Calculated properties

compound & space group & system & theory & remark & bulk modulus [GPa] & experiment \\
\hline
trigonal ordered W$_{0.5}$Mo$_{0.5}$N & P3m1 & - & PET-OMAD-S (machine-learned potential) & - & 358 & - \\
tetragonal ZnHgSSe & P4/mmm & - & PET-OMat-S (machine-learned potential) & - & 62 & - \\
ZrO2 & Pca21 & - & RPBE & - & 143 & ZrO2 (ZrO2 type, 7-coordinated, P21/c): bulk modulus = 210 GPa \\
tetragonal TiBaO$_{2}$S & P4/mmm & - & DFT-PBEsol & - & 125 & - \\
cubic AlCu & Pm-3m & using the NiAl cell parameters & EAM (force field) & - & 73 & - \\
Al3P2As & I-4m2 & on the lattice of Ga3P2As & GFN1-xTB (tight binding) & - & 49 & - \\
CuAu-ordered Ga$_{0.5}$In$_{0.5}$P & P-4m2 & - & GFN1-xTB (tight binding) & - & 72 & - \\
trigonal Cd$_{3}$HgS$_{2}$Se$_{2}$ & P3m1 & - & DFT-PBEsol & - & 56 & - \\
monoclinic GaSc$_{2}$Y$_{2}$N$_{5}$ & C2/m & - & PET-OMAD-S (machine-learned potential) & - & 168 & - \\
orthorhombic WMoTa$_{2}$Si$_{8}$ & C222 & - & MACE-MPA-0 (machine-learned potential) & - & 253 & - \\
orthorhombic HgCd$_{3}$STe$_{3}$ & Imm2 & - & MACE-MPA-0 (machine-learned potential) & - & 36 & - \\
trigonal SnSi$_{2}$C$_{3}$ & P3m1 & - & DFT-PBE & - & 157 & - \\
SnAl4 & R-3m & - & PET-OMat-S (machine-learned potential) & - & 58 & - \\
tetragonal Hg$_{3}$STe$_{2}$ & I-4m2 & - & MACE-MPA-0 (machine-learned potential) & - & 38 & - \\
InSb (indium(III) antimonide) & - & - & DFT (LDA) & - & 47 & bulk modulus = 46.7 GPa \\
rhombohedral La$_{2}$RuBiO$_{6}$ & R3 & - & SevenNet-0 (machine-learned potential) & - & 89 & - \\
orthorhombic B$_{4}$NP$_{2}$As & Amm2 & - & GFN1-xTB (tight binding) & doubtful: the cell is unstable against strain in DFT & 193 & - \\
hexagonal Ir$_{2}$Fe$_{3}$Cr$_{3}$ & P-6m2 & - & SevenNet-l3i5 (machine-learned potential) & - & 171 & - \\
zincblende scandium mononitride & - & - & DFT-PBEsol & - & 149 & ScN (Fm-3m): bulk modulus = 221 GPa (powder, synchrotron XRD in a diamond anvil cell to 53.9 GPa) \\
rhombohedral Zn$_{4}$CdSSe$_{4}$ & R3m & - & DFT-PBE & - & 56 & - \\
HfZr3C2N2 & Pmm2 & - & PET-OMat-S (machine-learned potential) & - & 231 & - \\
rhombohedral Al$_{2}$Mn$_{3}$Ta$_{3}$ & R3m & - & PET-OMat-S (machine-learned potential) & - & 159 & - \\
hexagonal MoNbS$_{2}$Se$_{2}$ & P-6m2 & - & GFN1-xTB (tight binding) & - & 48 & - \\
rhombohedral ordered CoSi$_{0.25}$Ge$_{0.75}$ & R3 & - & DFT-r2SCAN & - & 190 & - \\
tetragonal CuCaSe$_{2}$ & P4/mmm & - & DFT-PBEsol & - & 54 & - \\
Co2Ni2SiGe3 & Pm & - & MACE-MPA-0 (machine-learned potential) & - & 149 & - \\
tetragonal ordered In$_{0.5}$Ga$_{0.5}$Se & P4/mmm & - & DFT-PBEsol & - & 63 & - \\
monoclinic ordered GaP$_{0.75}$As$_{0.25}$ & Pm & - & GFN1-xTB (tight binding) & - & 66 & - \\
trigonal ZnCdMg$_{2}$S$_{4}$ & P3m1 & using the Mg$_{2}$CdZnSe$_{4}$ cell parameters & PET-OMAD-S+D3(BJ) (machine-learned potential) & - & 35 & - \\
cubic InLu$_{2}$Mg & Fm-3m & - & MACE-MPA-0 (machine-learned potential) & - & 54 & - \\
rhombohedral ordered In$_{1.5}$Al$_{0.5}$O$_{3}$ & R3 & - & SevenNet-l3i5 (machine-learned potential) & - & 164 & - \\
tetragonal Sc$_{2}$SnSe$_{4}$ & I-4m2 & - & PET-MAD-S 1.6 (machine-learned potential) & - & 57 & - \\